First-principles data

crystal & space group & functional & bulk modulus B [GPa] & experiment \\
\hline
YNi2Si2 & I4/mmm & r²SCAN+rVV10 & 149 & - \\
Bi12WO20 & I23 & r²SCAN & 45 & - \\
Cu3V2O8 & P21/c & r²SCAN+U & 84 & Cu3V2O8 (P-1): bulk modulus 52 GPa (high-pressure synchrotron X-ray diffraction) \\
PrP3O9·5H2O & P-1 & r²SCAN+rVV10 & 43 & - \\